Simulation summary

PBEsol predicts that As1 Be1 H1 Sr1 (P3m1, No. 156) has a minimum optical phonon frequency ω_min at the Γ point (imaginary modes negative) of 148.4 cm⁻¹, a mean clamped-ion dielectric constant of 9.039, a zero-frequency electronic refractive index (directional average) of 3.006 and a birefringence (n_e − n_o) of -0.190.
PET-OMat-S (machine-learned potential) gives As1 Sc1 Se1 (I4/mmm, No. 139) a V/N of 19.9 Å3/atom.
Experiment gives YN (Fm-3m) a volume of 14.50 Å³/atom (diffraction). optB88-vdW predicts that rock-salt YN (Fm-3m) has a V/N of 14.7 Å3/atom.
HISS+SOC gives In4 Pd1 Sb1 (C2/m, No. 12) a computed bandgap of 0.00 eV.
HSE06 gives ordered Ga0.5Al0.5N (Pmc2_1, No. 26) (-1% biaxial strain in the (001) plane) a computed direct band gap of 4.508 eV, an elastic strain energy of 3.428 meV atom⁻¹ and an average in-plane stress (tensile positive) of -4.914 GPa.
evGW0@PBEsol gives Tl2ZnGeS4 (I-42m) (on the lattice of Tl2CdGeS4) a computed bandgap of 1.84 eV.
r2SCAN predicts that NaBrF2 (P63/mmc) (at 12 GPa) has a V/N of 14.4 Å3/atom.
Experimentally, Ga2 S3 (Cc) has a volume of 21.34 Å³/atom (294 K, diffraction). LDA predicts that Ga2 S3 (Imm2, No. 44) has a V/N of 20.3 Å3/atom.
mBEEF predicts that Ti3Ir2CoAl3 (P-62m) has a V/N of 14.4 Å3/atom.
HSE06 gives Sc2Se2Te (Immm) a computed bandgap of 1.47 eV.
As measured, In0.4Ga0.6P (alloy, F-43m) has a band gap of 1.85 eV (approximate; 30-35 nm film made by In ion implantation of GaP(111) and annealing). r2SCAN+SOC gives ordered In0.4Ga0.6P (I-4m2, No. 119) (on the lattice of In2Ga3As5) a computed direct band gap of 0.761 eV.
DD-PBE0 gives Cd1 Na2 S2 Se2 Si1 (Fmm2, No. 42) a computed bandgap of 2.79 eV.
OFR2 gives Au1 Pd1 Sb1 (P2_13, No. 198) a formation energy from the elements of -0.17 eV atom⁻¹.
HSE06 gives H2 Rb1 Sn1 (C2, No. 5) a computed bandgap of 2.41 eV.
WC gives Ir3Pd (R-3m) a D(E) averaged from about 0.2 eV below to about 0.2 eV above E_F of 1.095 states/eV per atom and a Fermi-surface average of v_F of 4.828 10⁵ m/s.
r2SCAN gives NbIn (P21/m) an a-axis lattice constant of 2.984 Å, a cell parameter along the b axis of 4.873 Å, a c lattice constant of 5.415 Å, a D_calc of 8.789 g/cm^3, a mean nearest-neighbour (NN) spacing of 2.832 Å and a β (conventional cell) of 94.61 °.
PET-MAD-S 1.6 (machine-learned potential) gives Be1 Cd3 Se4 (I-42m, No. 121) a compression modulus of 55 GPa.
HSEsol gives Ir5Ni (P4/mmm) a D(E) averaged from about 0.4 eV below to about 0.4 eV above E_F of 0.670 states/eV per atom.
PBEsol on HSE06 bands + spin-orbit coupling gives Ga2AlBN4 (P-42m) (+0.75% shear strain between [100] and [001]) a one-third of the trace of the electron mobility tensor at 300 K of 851.8 cm² V⁻¹ s⁻¹ and an orientation-averaged mobility of holes at 300 K of 84.12 cm² V⁻¹ s⁻¹.
HSE06+D3 gives Au2SiS3 (Cmc21) a computed bandgap of 2.30 eV.
r2SCAN predicts that Cu2 Pd1 Sn2 (P-6m2, No. 187) has a V/N of 18.0 Å3/atom.
SOGGA11 predicts that RhAl3 (Pm-3n) (remark: without LO-TO splitting) has a top zone-centre optical mode of 547 cm⁻¹.
HSE06 predicts that B1 C1 Ga2 Ti6 (C2/m, No. 12) has a computed bandgap of 0.00 eV.
PBEsol gives Ag1 Au3 Pd6 Sn2 (Cm, No. 8) a D(E) averaged from about 0.4 eV below to about 0.4 eV above E_F of 0.318 states/eV per atom.